## LaSc$_{3}$S$_{4}$ (No. 221), +0.75% biaxial strain in the (001) plane
hybrid DFT (HSE06) results
computed band gap: 0.0 eV

## CsRbHCl (No. 160), -0.8% biaxial strain in the (0001) plane
evGW0@r²SCAN results
computed band gap: 6.1 eV

## BaCaAg2P2 (P-3m1)
HISS results
computed band gap: 0.8 eV

## W$_{3}$MoSe$_{8}$ (No. 187), +1.2% biaxial strain in the (0001) plane
GFN1-xTB (tight binding) results
remark: doubtful: it relaxed to a cell whose proportions differ from the given one's by over 8%
computed band gap: 0.9 eV

## BaSrNb2O6 (Fm-3m)
DFT (r2SCAN) results
computed band gap: 0.0 eV

## Hg2Cd4TeSSe4 (Cm)
HSE03 results
computed band gap: 0.5 eV

## La$_{2}$Te$_{2}$S (No. 166)
rVV10 results
computed band gap: 0.9 eV

## zirconium(IV) sulfide (ZrS$_{2}$) (No. 166)
r²SCAN+rVV10 results
computed band gap: 1.1 eV
observed: ZrS2 (1T, P-3m1): band gap = 1.68 eV

## ZnPd$_{2}$Cu (No. 225), -0.8% biaxial strain in the (110) plane
DFT (r2SCAN) results
computed band gap: 0.0 eV

## Sr$_{3}$CaCl$_{8}$ (No. 139)
HSE12s results
computed band gap: 6.6 eV

## Ca$_{2}$Bi$_{3}$ (No. 71)
hybrid DFT (HSE06) results
computed band gap: 0.0 eV

## ZnRb2GeS4 (I-42m, no. 121)
TM results
computed band gap: 2.7 eV

## Zn$_{2}$Sc$_{6}$O (No. 225)
hybrid DFT (HSE06) results
computed band gap: 0.0 eV

## CdZnSe$_{2}$ (No. 115), -2% biaxial strain in the (001) plane
DFT (PBEsol) results
computed band gap: 0.7 eV
observed: unstrained CdZnSe2 (alloy, F-43m): band gap = 2.1 eV (experimental value quoted from Adachi's 2009 compilation)

## wolframite-type scandium orthotantalate, -0.75% biaxial strain in the (010) plane
hybrid DFT (HSE06) results
computed band gap: 5.9 eV

## Sr2MgPbTe4 (P2/m)
HISS+SOC results
computed band gap: 2.2 eV